Relaxed structures from a DFT study of Sn on Te's site in ZnTe (F-43m)

They can include metastable forms, forms that only their symmetry keeps from distorting, and reference structures, such as a clean host or a free molecule. Many lattices were held, and may come from another functional.

A supercell with the defect (1 Sn, 31 Te and 32 Zn atoms, charge -2), relaxed in r2SCAN:
64
Lattice="0 12.228 0 -12.228 0 0 0 0 12.228" pbc="T T T"
Zn -6.113 6.114 0.015
Zn -9.17 9.194 -0.001
Zn -3.06 9.166 0.016
Zn -6.14 12.226 0
Zn -12.147 0.08 0.081
Zn -9.254 2.973 0.084
Sn -10.701 1.526 1.528
Te -4.587 1.528 1.529
Te -7.629 4.599 1.513
Te -1.543 4.598 1.544
Te -10.7 7.641 1.529
Te -4.585 7.639 1.529
Te -7.628 10.683 1.546
Te -1.544 10.684 1.512
Zn -9.254 0.082 2.975
Zn -12.147 2.973 2.974
Zn -3.057 6.114 3.042
Zn -6.11 9.166 3.042
Zn -6.139 3.059 3.06
Zn -9.171 6.088 3.06
Zn -0.001 9.195 3.058
Zn -3.034 12.226 3.057
Te -7.627 1.51 4.6
Te -1.542 1.542 4.6
Te -10.716 4.597 4.6
Te -4.581 4.584 4.587
Te -7.641 7.643 4.587
Te -1.529 7.639 4.586
Te -10.681 10.682 4.6
Te -4.588 10.697 4.586
Zn -6.112 0.012 6.116
Zn -3.058 3.038 6.118
Zn -9.168 3.056 6.089
Zn -12.214 6.114 6.116
Zn -6.117 6.107 6.11
Zn -9.184 9.166 6.119
Zn -3.052 9.175 6.11
Zn -12.227 12.224 6.088
Te -10.699 1.526 7.642
Te -4.586 1.525 7.643
Te -7.641 4.585 7.646
Te -1.53 4.584 7.64
Te -10.7 7.64 7.643
Te -4.585 7.641 7.643
Te -7.641 10.697 7.641
Te -1.529 10.698 7.645
Zn -3.059 0.013 9.169
Zn -6.112 3.038 9.169
Zn -0.001 3.056 9.195
Zn -9.186 6.116 9.17
Zn -3.053 6.108 9.176
Zn -12.214 9.167 9.168
Zn -6.117 9.174 9.177
Zn -9.171 12.224 9.196
Te -7.63 1.543 10.686
Te -1.543 1.511 10.685
Te -10.683 4.598 10.685
Te -4.59 4.585 10.698
Te -7.641 7.639 10.699
Te -1.53 7.643 10.699
Te -10.717 10.682 10.685
Te -4.583 10.698 10.7
Zn -3.034 3.058 12.225
Zn -0.001 6.087 12.226

A supercell with the defect (1 Sn, 107 Te and 108 Zn atoms, charge -2), relaxed in r2SCAN:
216
Lattice="0 18.342 0 -18.342 0 0 0 0 18.342" pbc="T T T"
Zn -6.102 0.005 0.004
Zn -9.185 3.05 0.008
Zn -12.224 6.116 0.028
Zn -15.291 9.155 0.008
Zn -9.167 9.175 0.001
Zn -18.337 12.241 0.004
Zn -6.118 12.224 0.002
Zn -3.063 15.279 0.025
Zn -18.261 0.08 0.076
Zn -15.368 2.973 0.084
Sn -16.818 1.525 1.53
Te -10.717 1.528 1.528
Te -4.572 1.53 1.526
Te -13.742 4.601 1.513
Te -7.643 4.584 1.529
Te -1.55 4.605 1.545
Te -16.815 7.626 1.529
Te -10.683 7.659 1.533
Te -4.604 7.662 1.523
Te -13.758 10.7 1.529
Te -7.643 10.7 1.528
Te -1.526 10.7 1.528
Te -10.681 13.738 1.523
Te -4.602 13.74 1.533
Te -16.814 13.771 1.527
Te -13.738 16.793 1.545
Te -7.643 16.816 1.529
Te -1.545 16.797 1.509
Zn -15.364 0.082 2.975
Zn -18.261 2.979 2.974
Zn -3.066 6.122 3.032
Zn -12.22 15.277 3.031
Zn -9.186 0.008 3.051
Zn -12.265 3.063 3.064
Zn -6.101 3.052 3.051
Zn -15.282 6.077 3.064
Zn -9.171 6.112 3.06
Zn -18.336 9.158 3.051
Zn -12.23 9.171 3.06
Zn -6.118 9.177 3.058
Zn -15.291 12.243 3.051
Zn -9.166 12.224 3.059
Zn -3.054 12.229 3.06
Zn -6.113 15.288 3.06
Zn -0.004 15.323 3.06
Zn -3.02 18.34 3.059
Te -13.737 1.511 4.605
Te -7.642 1.529 4.583
Te -1.545 1.548 4.601
Te -16.831 4.604 4.605
Te -10.696 4.587 4.587
Te -4.582 4.587 4.587
Te -13.756 7.645 4.586
Te -7.64 7.645 4.589
Te -1.531 7.641 4.587
Te -16.813 10.7 4.583
Te -10.698 10.702 4.589
Te -4.586 10.699 4.589
Te -13.755 13.761 4.587
Te -7.643 13.756 4.589
Te -1.527 13.756 4.585
Te -16.794 16.796 4.601
Te -10.701 16.812 4.586
Te -4.586 16.815 4.584
Zn -12.221 0.024 6.12
Zn -3.062 3.03 6.12
Zn -15.28 3.061 6.078
Zn -9.17 3.06 6.113
Zn -18.319 6.121 6.121
Zn -12.23 6.112 6.113
Zn -6.107 6.108 6.107
Zn -15.282 9.171 6.112
Zn -9.171 9.171 6.114
Zn -3.051 9.166 6.109
Zn -12.234 12.236 6.108
Zn -6.112 12.23 6.114
Zn -0.002 12.229 6.111
Zn -15.311 15.28 6.122
Zn -9.176 15.292 6.109
Zn -3.054 15.289 6.111
Zn -6.113 18.34 6.111
Zn -0.004 18.337 6.074
Te -16.813 1.528 7.626
Te -13.756 4.586 7.645
Te -7.64 4.59 7.644
Te -1.53 4.588 7.64
Te -10.697 7.645 7.644
Te -4.585 7.643 7.642
Te -13.752 10.702 7.644
Te -7.641 10.701 7.644
Te -1.531 10.699 7.644
Te -10.699 13.758 7.642
Te -4.585 13.757 7.643
Te -13.754 16.812 7.64
Te -7.643 16.811 7.644
Te -1.528 16.814 7.643
Te -10.681 1.534 7.66
Te -4.603 1.525 7.66
Te -16.808 7.661 7.66
Te -16.817 13.739 7.66
Zn -15.29 0.007 9.158
Zn -9.166 0 9.176
Zn -3.054 -0.002 9.17
Zn -18.334 3.051 9.156
Zn -12.23 3.06 9.172
Zn -6.118 3.057 9.176
Zn -15.282 6.112 9.172
Zn -9.171 6.114 9.171
Zn -3.051 6.108 9.165
Zn -12.228 9.17 9.171
Zn -6.112 9.169 9.17
Zn 0 9.176 9.175
Zn -15.285 12.223 9.176
Zn -9.172 12.23 9.17
Zn -3.055 12.23 9.17
Zn -12.233 15.291 9.166
Zn -6.112 15.287 9.17
Zn -0.002 15.288 9.17
Te -13.758 1.529 10.7
Te -7.642 1.529 10.699
Te -1.526 1.53 10.698
Te -16.813 4.583 10.7
Te -10.698 4.59 10.702
Te -4.587 4.59 10.698
Te -13.752 7.644 10.702
Te -7.642 7.645 10.7
Te -1.531 7.645 10.697
Te -16.812 10.699 10.699
Te -10.697 10.7 10.7
Te -4.586 10.701 10.699
Te -13.752 13.755 10.697
Te -7.642 13.756 10.699
Te -1.531 13.756 10.7
Te -16.812 16.816 10.699
Te -10.697 16.811 10.698
Te -4.587 16.811 10.7
Zn -18.338 0.004 12.24
Zn -6.118 0 12.223
Zn -15.292 3.05 12.244
Zn -9.167 3.057 12.224
Zn -3.055 3.06 12.228
Zn -12.236 6.106 12.237
Zn -6.113 6.113 12.23
Zn -0.002 6.111 12.228
Zn -15.284 9.175 12.224
Zn -9.173 9.169 12.232
Zn -3.056 9.17 12.229
Zn -12.229 12.229 12.23
Zn -6.112 12.229 12.23
Zn 0 12.223 12.223
Zn -15.282 15.287 12.228
Zn -9.171 15.286 12.229
Zn -3.053 15.289 12.232
Zn -12.23 18.339 12.228
Te -10.682 1.524 13.739
Te -4.604 1.534 13.738
Te -16.818 7.66 13.738
Te -16.808 13.738 13.738
Te -16.815 1.526 13.772
Te -13.757 4.586 13.762
Te -7.645 4.59 13.755
Te -1.529 4.586 13.754
Te -10.701 7.641 13.758
Te -4.587 7.645 13.755
Te -13.752 10.697 13.755
Te -7.642 10.7 13.755
Te -1.531 10.701 13.754
Te -10.697 13.755 13.755
Te -4.586 13.757 13.755
Te -13.755 16.812 13.753
Te -7.64 16.811 13.754
Te -1.533 16.811 13.757
Zn -3.066 0.023 15.278
Zn -12.223 3.028 15.28
Zn -6.115 3.06 15.287
Zn -0.006 3.059 15.321
Zn -15.314 6.12 15.28
Zn -9.179 6.107 15.294
Zn -3.055 6.112 15.287
Zn -12.235 9.163 15.294
Zn -6.113 9.17 15.287
Zn -0.002 9.171 15.288
Zn -15.282 12.227 15.287
Zn -9.172 12.228 15.287
Zn -3.053 12.232 15.289
Zn -18.321 15.277 15.275
Zn -12.23 15.287 15.287
Zn -6.109 15.29 15.29
Zn -15.281 18.334 15.321
Zn -9.171 18.339 15.288
Te -13.742 1.544 16.796
Te -7.643 1.529 16.815
Te -1.55 1.511 16.794
Te -16.798 4.6 16.797
Te -10.704 4.585 16.813
Te -4.589 4.588 16.811
Te -13.756 7.637 16.813
Te -7.645 7.645 16.81
Te -1.529 7.645 16.813
Te -16.813 10.699 16.816
Te -10.698 10.697 16.81
Te -4.587 10.701 16.81
Te -13.755 13.754 16.812
Te -7.64 13.755 16.81
Te -1.532 13.758 16.81
Te -16.832 16.792 16.793
Te -10.697 16.813 16.813
Te -4.584 16.81 16.811
Zn -3.022 3.063 18.335
Zn -6.115 6.112 18.34
Zn -0.007 6.075 18.337
Zn -3.054 9.171 18.34
Zn -12.23 12.227 18.34
Zn -15.281 15.32 18.336
Zn -9.17 15.287 18.34
Zn -12.268 18.336 18.336

A supercell with the defect (1 Sn, 31 Te and 32 Zn atoms, charge -2), relaxed in HSE06 with r2SCAN's correction to the forces for the k-mesh:
64
Lattice="0 12.2754 0 -12.2754 0 0 0 0 12.2754" pbc="T T T"
Zn -6.137 6.14 0.015
Zn -9.207 9.23 0
Zn -3.073 9.203 0.016
Zn -6.162 12.273 0
Zn -12.199 0.079 0.085
Zn -9.29 2.987 0.083
Sn -10.741 1.536 1.533
Te -4.601 1.536 1.533
Te -7.652 4.624 1.518
Te -1.549 4.622 1.545
Te -10.74 7.674 1.532
Te -4.601 7.674 1.533
Te -7.654 10.727 1.547
Te -1.552 10.724 1.521
Zn -9.291 0.079 2.991
Zn -12.199 2.984 2.99
Zn -6.162 3.07 3.071
Zn -9.207 6.113 3.071
Zn -3.072 6.137 3.052
Zn -6.138 9.202 3.053
Zn -0.005 9.226 3.074
Zn -3.049 12.27 3.074
Te -7.653 1.522 4.618
Te -1.552 1.547 4.621
Te -10.754 4.621 4.617
Te -4.598 4.606 4.602
Te -7.67 7.677 4.602
Te -1.535 7.669 4.604
Te -10.727 10.724 4.62
Te -4.607 10.74 4.604
Zn -6.138 0.015 6.142
Zn -9.206 3.069 6.115
Zn -3.073 3.052 6.141
Zn -12.26 6.138 6.141
Zn -6.145 6.13 6.132
Zn -9.222 9.203 6.142
Zn -3.066 9.209 6.134
Zn -0.004 12.27 6.119
Te -10.74 1.536 7.67
Te -4.601 1.535 7.67
Te -7.669 4.606 7.672
Te -1.534 4.607 7.667
Te -10.74 7.674 7.67
Te -4.603 7.673 7.67
Te -7.67 10.742 7.668
Te -1.536 10.74 7.675
Zn -3.072 0.015 9.207
Zn -6.136 3.052 9.204
Zn -0.003 3.07 9.231
Zn -9.222 6.14 9.205
Zn -3.065 6.132 9.212
Zn -12.26 9.203 9.206
Zn -6.144 9.211 9.213
Zn -9.207 12.273 9.232
Te -1.549 1.523 10.722
Te -7.653 1.551 10.721
Te -10.725 4.624 10.721
Te -4.605 4.607 10.737
Te -7.669 7.672 10.738
Te -1.535 7.678 10.737
Te -10.754 10.727 10.723
Te -4.599 10.742 10.738
Zn -3.047 3.07 12.274
Zn -0.003 6.114 12.273

A supercell with the defect (1 Sn, 31 Te and 32 Zn atoms, charge -2), relaxed in PBEsol with r2SCAN's correction to the forces for the k-mesh:
64
Lattice="0 12.1413 0 -12.1413 0 0 0 0 12.1413" pbc="T T T"
Zn -3.017 3.035 0
Zn -6.072 6.071 0.018
Zn -9.108 9.126 0.002
Zn -3.039 9.104 0.018
Zn -6.097 12.137 0
Zn -12.068 0.076 0.074
Zn -9.188 2.955 0.082
Sn -10.626 1.516 1.519
Te -4.552 1.519 1.516
Te -7.578 4.564 1.497
Te -1.529 4.566 1.533
Te -10.623 7.589 1.516
Te -4.551 7.59 1.515
Te -7.576 10.613 1.535
Te -1.524 10.618 1.495
Zn -9.18 0.077 2.96
Zn -12.068 2.961 2.959
Zn -6.096 3.035 3.039
Zn -9.107 6.045 3.039
Zn -3.039 6.072 3.022
Zn -6.069 9.101 3.023
Zn -0.002 9.129 3.038
Zn -3.013 12.139 3.037
Te -1.514 7.589 4.55
Te -4.553 10.627 4.55
Te -7.575 1.501 4.564
Te -1.524 1.54 4.559
Te -10.641 4.565 4.563
Te -4.548 4.555 4.551
Te -7.587 7.593 4.551
Te -10.601 10.618 4.559
Zn -0.002 12.138 6.048
Zn -6.068 0.012 6.076
Zn -9.107 3.034 6.05
Zn -3.038 3.018 6.074
Zn -12.128 6.073 6.075
Zn -6.078 6.063 6.067
Zn -9.123 9.104 6.074
Zn -3.032 9.11 6.067
Te -10.622 1.519 7.587
Te -4.551 1.521 7.587
Te -7.587 4.554 7.59
Te -1.516 4.556 7.583
Te -10.62 7.59 7.586
Te -4.552 7.59 7.585
Te -7.586 10.626 7.584
Te -1.515 10.626 7.588
Zn -3.04 0.013 9.105
Zn -6.072 3.017 9.106
Zn -0.004 3.036 9.13
Zn -9.123 6.07 9.107
Zn -3.033 6.064 9.113
Zn -12.128 9.101 9.104
Zn -6.078 9.109 9.113
Zn -9.107 12.137 9.132
Te -7.579 1.538 10.614
Te -1.528 1.502 10.61
Te -10.604 4.564 10.613
Te -4.556 4.555 10.622
Te -7.587 7.587 10.623
Te -1.517 7.594 10.621
Te -10.641 10.613 10.611
Te -4.549 10.626 10.622
Zn -0.005 6.046 12.14
